Calculated properties

## orthorhombic iron diselenide, +2% biaxial strain parallel to (010)
SevenNet-l3i5 (machine-learned potential) results
volume per atom: 17 Å³ per atom
experiment: unstrained FeSe2 (Pnnm): volume = 16.61 Å³/atom (diffraction)

## tetragonal titanium tin oxide TiSn3O8 (#121)
B3LYP results
calculated E_gap: 3.4 eV